Computed values

PBEsol gives a (001)-oriented surface of fcc cobalt metal (film thickness 3.5 Å) a density of states within about 0.2 eV of the Fermi level of 1.252 states/eV per atom, a spin polarisation near the Fermi level of -74.38 % and a largest spin moment on one atom of 1.750 μB.

PBEsol predicts that NbSe2 (niobium(IV) selenide) (P63/mmc) has a density of states within about 0.2 eV of the Fermi level of 0.833 states/eV per atom.

PBEsol predicts that MnVO4 (Cmmm) has a density of states within about 0.2 eV of the Fermi level of 0.481 states/eV per atom, a spin polarisation near the Fermi level of -22.54 %, a largest spin moment on one atom of 2.597 μB, a shear modulus (Hill average) of 120.0 GPa and a Young's modulus (Hill average) of 304.6 GPa.

BLYP predicts that a (11-20)-oriented surface of RuIr (P-6m2) (film thickness 4.1 Å) has a density of states within about 0.2 eV of the Fermi level of 1.797 states/eV per atom.

r2SCAN gives HfTe2 (hafnium(IV) telluride) (P-3m1) a density of states within about 0.2 eV of the Fermi level of 0.226 states/eV per atom and a mean Fermi velocity of 4.676 10⁵ m/s.

When Cr3Te4 (C2/m) is measured, the ordered moment is 2.68 μB (monoclinic, single crystal, for Cr, 3 K, field-dependent magnetization M(H)). PBEsol predicts that monoclinic Cr3Te4 has a density of states within about 0.2 eV of the Fermi level of 0.432 states/eV per atom, a spin polarisation near the Fermi level of 34.81 % and a largest spin moment on one atom of 3.136 μB.

optB88-vdW predicts that a thin film exposing the (001) face of Ta2VC3 (≈14-Å-thick layer, film plane {110} in the underlying cubic frame) has a density of states within about 0.2 eV of the Fermi level of 0.608 states/eV per atom.

PBEsol predicts that the (11-20) surface of TiNbInC (P-6m2) (7.9 Å film) has a density of states within about 0.2 eV of the Fermi level of 0.550 states/eV per atom.

PBE predicts that L12 PtNi3 (Pm-3m) has a density of states within about 0.2 eV of the Fermi level of 1.561 states/eV per atom, a spin polarisation near the Fermi level of -66.33 % and a largest spin moment on one atom of 0.734 μB.

LDA predicts that β-tin-type InSb (I-4m2) has a density of states within about 0.2 eV of the Fermi level of 0.396 states/eV per atom and a mean Fermi velocity of 12.25 10⁵ m/s.

r2SCAN gives a (001)-oriented surface of B19 TiPt (Pmma) (film thickness 4.8 Å) a density of states within about 0.2 eV of the Fermi level of 0.767 states/eV per atom.

PBEsol gives a (10-10)-oriented surface of TiNbAlC (P-3m1) (film thickness 8.0 Å) a density of states within about 0.2 eV of the Fermi level of 0.654 states/eV per atom.